Calculated properties

At the LDA level, Hf₂ZrTiS₈ (P2/m) (applied [010]–[001] shear of +1.12%) (remark: doubtful: the gap is so narrow that the bands may be crossed or inverted) shows a calculated band-gap energy of 0.08 eV.

At the GGA-PBEsol level, Mo (Im-3m) shows an average volume per atom of 15.4 Å3/atom. Experiment gives it a volume of 15.57 Å³/atom (diffraction).

At the r²SCAN level, YNi₂Si₂ (I4/mmm) (remark: doubtful: it includes the strain energy of another functional's geometry) shows an E_f of -0.88 eV atom⁻¹.

At the GGA-PBE level, barium plumbate (Imma) ((001) in-plane biaxial strain of +0.8%) shows an average volume per atom of 16.7 Å3/atom. When unstrained BaPbO3 (Imma) is measured, the volume is 15.44 Å³/atom (diffraction).